Simulation summary

Task: estimate the Boltzmann equation in r2SCAN+U result for Sm2MnTiO6 (P21/c, monoclinic) (remark: without scattering by spins).
Answer: ratio of maximum to minimum directional lattice thermal conductivity at room temperature from the Boltzmann transport equation with r2SCAN+U 1.12, minimum over directions of the lattice thermal conductivity κl at room temperature from Boltzmann transport using r2SCAN with a Hubbard U correction 3.63 W m-1 K-1 and average lattice thermal conductivity at room temperature (r2SCAN+U) 3.80 W m-1 K-1

Q: What does Boltzmann equation in r2SCAN+U give for Li4Co3Fe(PO4)4 (Pm, monoclinic) (remark: without scattering by spins)?
A: The ratio of maximum to minimum directional lattice thermal conductivity at room temperature from the Boltzmann transport equation with r2SCAN+U is 1.45, the lowest directional κL at room temperature (r²SCAN+U) is 2.38 W m-1 K-1 and the directionally averaged κL at room temperature (BTE, r2SCAN+U) is 2.95 W m-1 K-1.

Q: What does Boltzmann equation in r2SCAN+U give for spinel CdFe2O4 (Fd-3m, cubic) (remark: without scattering by spins)?
A: The ratio of maximum to minimum directional lattice thermal conductivity at room temperature from the Boltzmann transport equation with r2SCAN+U is 1.00, the minimum over directions of the lattice thermal conductivity κl at room temperature from Boltzmann transport using r2SCAN with a Hubbard U correction is 10.24 W m-1 K-1 and the average lattice thermal conductivity at room temperature (r2SCAN+U) is 10.2 W m-1 K-1.

Q: What does Boltzmann equation in r2SCAN+U give for double perovskite La2MnTiO6 (remark: without scattering by spins)?
A: The ratio of maximum to minimum directional lattice thermal conductivity at room temperature from the Boltzmann transport equation with r2SCAN+U is 1.37, the minimum over directions of the lattice thermal conductivity κl at room temperature from Boltzmann transport using r2SCAN with a Hubbard U correction is 2.82 W m-1 K-1, the directionally averaged κL at room temperature (BTE, r2SCAN+U) is 3.43 W m-1 K-1 and the κl,avg at room temperature and grain size d = 20 nm from r²SCAN+U is 1.65 W m-1 K-1.

Task: estimate the Boltzmann equation in r2SCAN+U result for SrV2O5 (Pmmn, orthorhombic) (remark: without scattering by spins).
Answer: ratio of maximum to minimum directional lattice thermal conductivity at room temperature from the Boltzmann transport equation with r2SCAN+U 2.20, minimum over directions of the lattice thermal conductivity κl at room temperature from Boltzmann transport using r2SCAN with a Hubbard U correction 4.58 W m-1 K-1, directionally averaged κL at room temperature (BTE, r2SCAN+U) 7.25 W m-1 K-1 and κl,avg at room temperature and grain size d = 50 nm from r²SCAN+U 4.3 W m-1 K-1

Q: What does Boltzmann equation in r2SCAN+U give for Sr2MnSbO6 (I4/m) (remark: without scattering by spins)?
A: The ratio of maximum to minimum directional lattice thermal conductivity at room temperature from the Boltzmann transport equation with r2SCAN+U is 1.18, the minimum over directions of the lattice thermal conductivity κl at room temperature from Boltzmann transport using r2SCAN with a Hubbard U correction is 3.97 W m-1 K-1, the directionally averaged κL at room temperature (BTE, r2SCAN+U) is 4.45 W m-1 K-1 and the κl,avg at room temperature and grain size d = 20 nm from r²SCAN+U is 2.44 W m-1 K-1.

Q: What does Boltzmann equation in r2SCAN+U give for KCrV2O7 (P2/c, monoclinic) (remark: without scattering by spins)?
A: The ratio of maximum to minimum directional lattice thermal conductivity at room temperature from the Boltzmann transport equation with r2SCAN+U is 5.10, the minimum over directions of the lattice thermal conductivity κl at room temperature from Boltzmann transport using r2SCAN with a Hubbard U correction is 1.17 W m-1 K-1, the directionally averaged κL at room temperature (BTE, r2SCAN+U) is 3.94 W m-1 K-1 and the κl,avg at room temperature and grain size d = 20 nm from r²SCAN+U is 2.28 W m-1 K-1.

Task: estimate the Boltzmann equation in r2SCAN+U result for alpha-NaFeO2 (remark: without scattering by spins).
Answer: ratio of maximum to minimum directional lattice thermal conductivity at room temperature from the Boltzmann transport equation with r2SCAN+U 1.85, minimum over directions of the lattice thermal conductivity κl at room temperature from Boltzmann transport using r2SCAN with a Hubbard U correction 7.44 W m-1 K-1 and average lattice thermal conductivity at room temperature (r2SCAN+U) 11.68 W m-1 K-1

Q: What does Boltzmann equation in r2SCAN+U give for Ti2V4O9 (P-3c1, trigonal) (remark: without scattering by spins)?
A: The ratio of maximum to minimum directional lattice thermal conductivity at room temperature from the Boltzmann transport equation with r2SCAN+U is 1.09, the minimum over directions of the lattice thermal conductivity κl at room temperature from Boltzmann transport using r2SCAN with a Hubbard U correction is 14.14 W m-1 K-1 and the average lattice thermal conductivity at room temperature (r2SCAN+U) is 15.04 W m-1 K-1.

Q: What does Boltzmann equation in r2SCAN+U give for FeTi2O2(PO4)2 (P21/c, monoclinic) (remark: without scattering by spins)?
A: The ratio of maximum to minimum directional lattice thermal conductivity at room temperature from the Boltzmann transport equation with r2SCAN+U is 1.52, the minimum over directions of the lattice thermal conductivity κl at room temperature from Boltzmann transport using r2SCAN with a Hubbard U correction is 2.89 W m-1 K-1, the directionally averaged κL at room temperature (BTE, r2SCAN+U) is 3.70 W m-1 K-1 and the κl,avg at room temperature and grain size d = 20 nm from r²SCAN+U is 2.31 W m-1 K-1.

When CaMnO3 (Pnma) is measured, the thermal conductivity is 3.5 W/(m K) (polycrystal, 295 K).
Q: What does Boltzmann equation in r2SCAN+U give for orthorhombic perovskite CaMnO3 (remark: without scattering by spins)?
A: The ratio of maximum to minimum directional lattice thermal conductivity at room temperature from the Boltzmann transport equation with r2SCAN+U is 1.06, the minimum over directions of the lattice thermal conductivity κl at room temperature from Boltzmann transport using r2SCAN with a Hubbard U correction is 8.45 W m-1 K-1 and the average lattice thermal conductivity at room temperature (r2SCAN+U) is 8.80 W m-1 K-1.

Experiment gives MnCO3 (R-3c) a thermal conductivity of 3.85 W/(m K) (polycrystal, 97% dense, 304 K, measured on a machined disk).
Q: What does Boltzmann equation in r2SCAN+U give for rhodochrosite (MnCO3) (remark: without scattering by spins)?
A: The ratio of maximum to minimum directional lattice thermal conductivity at room temperature from the Boltzmann transport equation with r2SCAN+U is 1.03, the minimum over directions of the lattice thermal conductivity κl at room temperature from Boltzmann transport using r2SCAN with a Hubbard U correction is 6.57 W m-1 K-1 and the average lattice thermal conductivity at room temperature (r2SCAN+U) is 6.68 W m-1 K-1.

Q: What does Boltzmann equation in r2SCAN+U give for VSiO3 (C2/c, monoclinic) (remark: without scattering by spins)?
A: The ratio of maximum to minimum directional lattice thermal conductivity at room temperature from the Boltzmann transport equation with r2SCAN+U is 1.54, the minimum over directions of the lattice thermal conductivity κl at room temperature from Boltzmann transport using r2SCAN with a Hubbard U correction is 16.81 W m-1 K-1, the directionally averaged κL at room temperature (BTE, r2SCAN+U) is 20.01 W m-1 K-1 and the κl,avg at room temperature and grain size d = 20 nm from r²SCAN+U is 5.93 W m-1 K-1.

Task: estimate the Boltzmann equation in r2SCAN+U result for FeV3(PO4)6 (R3, rhombohedral) (remark: without scattering by spins).
Answer: ratio of maximum to minimum directional lattice thermal conductivity at room temperature from the Boltzmann transport equation with r2SCAN+U 1.13, minimum over directions of the lattice thermal conductivity κl at room temperature from Boltzmann transport using r2SCAN with a Hubbard U correction 1.62 W m-1 K-1 and average lattice thermal conductivity at room temperature (r2SCAN+U) 1.76 W m-1 K-1

Q: What does Boltzmann equation in r2SCAN+U give for LiNi3O4 (C2/m) (remark: without scattering by spins)?
A: The ratio of maximum to minimum directional lattice thermal conductivity at room temperature from the Boltzmann transport equation with r2SCAN+U is 1.29, the minimum over directions of the lattice thermal conductivity κl at room temperature from Boltzmann transport using r2SCAN with a Hubbard U correction is 9.32 W m-1 K-1 and the average lattice thermal conductivity at room temperature (r2SCAN+U) is 10.76 W m-1 K-1.

Q: What does Boltzmann equation in r2SCAN+U give for Cu5O2(AsO4)2 (P-1, triclinic) (remark: without scattering by spins)?
A: The ratio of maximum to minimum directional lattice thermal conductivity at room temperature from the Boltzmann transport equation with r2SCAN+U is 2.73, the minimum over directions of the lattice thermal conductivity κl at room temperature from Boltzmann transport using r2SCAN with a Hubbard U correction is 1.52 W m-1 K-1, the directionally averaged κL at room temperature (BTE, r2SCAN+U) is 2.84 W m-1 K-1 and the κl,avg at room temperature and grain size d = 50 nm from r²SCAN+U is 1.9 W m-1 K-1.

Q: What does Boltzmann equation in r2SCAN+U give for AuCrO4 (P-1) (remark: without scattering by spins)?
A: The ratio of maximum to minimum directional lattice thermal conductivity at room temperature from the Boltzmann transport equation with r2SCAN+U is 2.47, the minimum over directions of the lattice thermal conductivity κl at room temperature from Boltzmann transport using r2SCAN with a Hubbard U correction is 6.13 W m-1 K-1 and the directionally averaged κL at room temperature (BTE, r2SCAN+U) is 11.42 W m-1 K-1.

Task: estimate the Boltzmann equation in r2SCAN+U result for CaCoSi2O6 (C2/c) (remark: without scattering by spins).
Answer: ratio of maximum to minimum directional lattice thermal conductivity at room temperature from the Boltzmann transport equation with r2SCAN+U 1.78, minimum over directions of the lattice thermal conductivity κl at room temperature from Boltzmann transport using r2SCAN with a Hubbard U correction 5.32 W m-1 K-1 and average lattice thermal conductivity at room temperature (r2SCAN+U) 7.00 W m-1 K-1

Task: estimate the Boltzmann equation in r2SCAN+U result for Mg3NiO4 (Pm-3m, cubic) (remark: without scattering by spins).
Answer: ratio of maximum to minimum directional lattice thermal conductivity at room temperature from the Boltzmann transport equation with r2SCAN+U 1.00, lowest directional κL at room temperature (r²SCAN+U) 38.13 W m-1 K-1 and directionally averaged κL at room temperature (BTE, r2SCAN+U) 38.13 W m-1 K-1

Q: What does Boltzmann equation in r2SCAN+U give for Ca3MgFe2(CO3)6 (P-1) (remark: without scattering by spins)?
A: The ratio of maximum to minimum directional lattice thermal conductivity at room temperature from the Boltzmann transport equation with r2SCAN+U is 1.28, the minimum over directions of the lattice thermal conductivity κl at room temperature from Boltzmann transport using r2SCAN with a Hubbard U correction is 3.34 W m-1 K-1 and the average lattice thermal conductivity at room temperature (r2SCAN+U) is 3.84 W m-1 K-1.

Task: estimate the Boltzmann equation in r2SCAN+U result for Li3Ni5O10 (P1, triclinic) (remark: without scattering by spins).
Answer: ratio of maximum to minimum directional lattice thermal conductivity at room temperature from the Boltzmann transport equation with r2SCAN+U 5.00, minimum over directions of the lattice thermal conductivity κl at room temperature from Boltzmann transport using r2SCAN with a Hubbard U correction 2.71 W m-1 K-1 and average lattice thermal conductivity at room temperature (r2SCAN+U) 9.50 W m-1 K-1

Task: estimate the Boltzmann equation in r2SCAN+U result for MgV4O10 (P-1) (remark: without scattering by spins).
Answer: ratio of maximum to minimum directional lattice thermal conductivity at room temperature from the Boltzmann transport equation with r2SCAN+U 1.52, lowest directional κL at room temperature (r²SCAN+U) 7.00 W m-1 K-1 and directionally averaged κL at room temperature (BTE, r2SCAN+U) 9.01 W m-1 K-1

Q: What does Boltzmann equation in r2SCAN+U give for double perovskite Ba2MnMoO6 (Fm-3m, cubic) (remark: without scattering by spins)?
A: The ratio of maximum to minimum directional lattice thermal conductivity at room temperature from the Boltzmann transport equation with r2SCAN+U is 1.00, the minimum over directions of the lattice thermal conductivity κl at room temperature from Boltzmann transport using r2SCAN with a Hubbard U correction is 3.60 W m-1 K-1 and the average lattice thermal conductivity at room temperature (r2SCAN+U) is 3.60 W m-1 K-1.

Q: What does Boltzmann equation in r2SCAN+U give for Mg30FeVO32 (P4/mmm, tetragonal) (remark: without scattering by spins)?
A: The ratio of maximum to minimum directional lattice thermal conductivity at room temperature from the Boltzmann transport equation with r2SCAN+U is 1.00, the lowest directional κL at room temperature (r²SCAN+U) is 28 W m-1 K-1 and the directionally averaged κL at room temperature (BTE, r2SCAN+U) is 28.09 W m-1 K-1.

Task: estimate the Boltzmann equation in r2SCAN+U result for Cd6MnO8 (Fm-3m, cubic) (remark: without scattering by spins).
Answer: ratio of maximum to minimum directional lattice thermal conductivity at room temperature from the Boltzmann transport equation with r2SCAN+U 1.00, minimum over directions of the lattice thermal conductivity κl at room temperature from Boltzmann transport using r2SCAN with a Hubbard U correction 5.03 W m-1 K-1 and average lattice thermal conductivity at room temperature (r2SCAN+U) 5.03 W m-1 K-1

Q: What does Boltzmann equation in r2SCAN+U give for LaMnSbO6 (P312, trigonal) (remark: without scattering by spins)?
A: The ratio of maximum to minimum directional lattice thermal conductivity at room temperature from the Boltzmann transport equation with r2SCAN+U is 1.28, the minimum over directions of the lattice thermal conductivity κl at room temperature from Boltzmann transport using r2SCAN with a Hubbard U correction is 7.19 W m-1 K-1 and the directionally averaged κL at room temperature (BTE, r2SCAN+U) is 8.54 W m-1 K-1.

Task: estimate the Boltzmann equation in r2SCAN+U result for Mg2Ni2Ta2O9 (P-3c1, trigonal) (remark: without scattering by spins).
Answer: ratio of maximum to minimum directional lattice thermal conductivity at room temperature from the Boltzmann transport equation with r2SCAN+U 1.08, minimum over directions of the lattice thermal conductivity κl at room temperature from Boltzmann transport using r2SCAN with a Hubbard U correction 7.94 W m-1 K-1, directionally averaged κL at room temperature (BTE, r2SCAN+U) 8.14 W m-1 K-1 and κl,avg at room temperature and grain size d = 50 nm from r²SCAN+U 3.5 W m-1 K-1

Q: What does Boltzmann equation in r2SCAN+U give for SrNi2(PO4)2 (P-1, triclinic) (remark: without scattering by spins)?
A: The ratio of maximum to minimum directional lattice thermal conductivity at room temperature from the Boltzmann transport equation with r2SCAN+U is 1.49, the minimum over directions of the lattice thermal conductivity κl at room temperature from Boltzmann transport using r2SCAN with a Hubbard U correction is 1.98 W m-1 K-1 and the average lattice thermal conductivity at room temperature (r2SCAN+U) is 2.35 W m-1 K-1.

Q: What does Boltzmann equation in r2SCAN+U give for Cr2O3(PO4) (P21, monoclinic) (remark: without scattering by spins)?
A: The ratio of maximum to minimum directional lattice thermal conductivity at room temperature from the Boltzmann transport equation with r2SCAN+U is 1.89, the minimum over directions of the lattice thermal conductivity κl at room temperature from Boltzmann transport using r2SCAN with a Hubbard U correction is 1.95 W m-1 K-1, the directionally averaged κL at room temperature (BTE, r2SCAN+U) is 2.55 W m-1 K-1 and the κl,avg at room temperature and grain size d = 50 nm from r²SCAN+U is 1.8 W m-1 K-1.

Task: estimate the Boltzmann equation in r2SCAN+U result for A-site-ordered perovskite YCu3Cr4O12 (remark: without scattering by electrons or spins).
Answer: ratio of maximum to minimum directional lattice thermal conductivity at room temperature from the Boltzmann transport equation with r2SCAN+U 1.00, minimum over directions of the lattice thermal conductivity κl at room temperature from Boltzmann transport using r2SCAN with a Hubbard U correction 7.69 W m-1 K-1 and average lattice thermal conductivity at room temperature (r2SCAN+U) 7.69 W m-1 K-1

Task: estimate the Boltzmann equation in r2SCAN+U result for In2V2O7 (C2/m, monoclinic) (remark: without scattering by spins).
Answer: ratio of maximum to minimum directional lattice thermal conductivity at room temperature from the Boltzmann transport equation with r2SCAN+U 1.08, lowest directional κL at room temperature (r²SCAN+U) 4.35 W m-1 K-1 and directionally averaged κL at room temperature (BTE, r2SCAN+U) 4.49 W m-1 K-1

Q: What does Boltzmann equation in r2SCAN+U give for Fe2Al2Sb2O9 (Pbam) (remark: without scattering by spins)?
A: The ratio of maximum to minimum directional lattice thermal conductivity at room temperature from the Boltzmann transport equation with r2SCAN+U is 1.40, the minimum over directions of the lattice thermal conductivity κl at room temperature from Boltzmann transport using r2SCAN with a Hubbard U correction is 8.33 W m-1 K-1 and the directionally averaged κL at room temperature (BTE, r2SCAN+U) is 9.66 W m-1 K-1.